Calculated properties

With PET-OMat-S (machine-learned potential), we obtain for Y2Fe2CSi2 (space group C2/m) (at 1.5 GPa) an atomic volume of 15.2 Å3/atom.
With optB86b-vdW, we obtain for Li2SiF6 (space group P-31m) an atomic volume of 9.2 Å3/atom.
Calculations on CaTiF6 (space group Fm-3m) with MS0 yield an atomic volume of 17.8 Å3/atom. In the lab, CaTiF6 (R-3m) shows a volume of 16.99 Å³/atom (diffraction).
Calculations on NbZrTa2Si2 (space group Fmm2) with r2SCAN yield an atomic volume of 16.8 Å3/atom.